| crystal | space group | system | observed | functional | remark | computed bandgap [eV] |
|---|---|---|---|---|---|---|
| Bi3GeInTe7 | P3m1 | - | - | HSE06@PBE | - | 0.46 |
| WMoS2Se2 | P3m1 | +1.5% biaxial strain in the (0001) plane | WMoS2Se2 (alloy, P63/mmc): optical gap 1.74 eV (nanostructure, UV-Vis absorbance) | GW (G0W0 from LDA) | doubtful | 1.10 |
| thortveitite-type yttrium disilicate | - | (100)-plane biaxial strain: +1.5%, cell clamped out of plane | - | HSE06@PBE | - | 6.59 |
| rock-salt SnTe | Fm-3m | -1% biaxial strain in the (001) plane | unstrained SnTe (NaCl type, Fm-3m): band gap 0.18 eV (300 K) | DFT (PBEsol) | - | 0.00 |
| diamond cubic Si | Fd-3m | - | band gap 1.12 eV (diamond structure) | B3LYP | - | 2.00 |
| GeSiO4 | P63 | - | - | HSEsol | - | 6.08 |
| La2Zn17 | R-3m | uniaxial [1-100] strain of +1.5% | - | DFT-LDA | - | 0.00 |
| C15 Ir2Sc | Fd-3m | - | band gap 0 eV (a metal, no gap) | DFT (PBEsol) | - | 0.00 |
| Co6TaTi | P4/mmm | uniaxial [100] strain of -3% | - | DFT (PBE) | - | 0.00 |
| MgNbO3 | Pm-3m | - | - | DFT (PBE) | - | 0.00 |
| FeNi4Pt2 | R-3m | (0001) plane strained biaxially by -2.4% | - | DFT (PBE) | - | 0.00 |
| Al2O6PbTi | R32 | - | - | r2SCAN meta-GGA | - | 0.97 |
| GeO6Si2 | C2 | (100) plane strained biaxially by +1.5% | - | AM05 | - | 4.39 |
| C5Hf3Zr2 | R-3m | - | - | DFT (PBE) | - | 0.00 |
| t-zirconia | - | - | band gap 5.8 eV (tetragonal) | GW (G0W0 from PBE) | - | 5.54 |
| HfGeO4 | I41/a | +6.75% shear strain between [100] and [001] | - | DFT (PBEsol) | - | 4.18 |
| MoSSe | P63mc | - | MoSSe (P3m1): optical gap 1.78 eV (film, 1 layer, 0 K, photoluminescence of the neutral exciton) | HSE06@PBE | - | 1.11 |
| Cu2In2SSe3 | C2 | uniaxial [010] strain of +0.8% | CuInSe1.5S0.5 (alloy, I-42d): band gap 1.1 eV (film, 295 K, optical transmission) | WC | - | 0.00 |
| perovskite lanthanum scandate | - | - | band gap 6.0 eV (onset of optical conductivity) | DFT (PBE) | - | 4.18 |
| MoSTe | Cm | uniaxial [001] strain of +1.5% | - | PBE0@PBE | - | 1.64 |
| PtS4Ta | C2/m | at the lattice parameters of TaPtSe4 | - | PBE+D3(BJ) | - | 0.00 |
| CuGe3Te4 | Cmmm | at a pressure of 4 GPa | - | DFT (PBE) | - | 0.00 |
| CN2Zr3 | Immm | strained +1.2% in shear between [001] and [010] | - | DFT (PBEsol) | - | 0.00 |
| InN3ScY | P3m1 | - | - | GW (G0W0 from PBE) | - | 2.01 |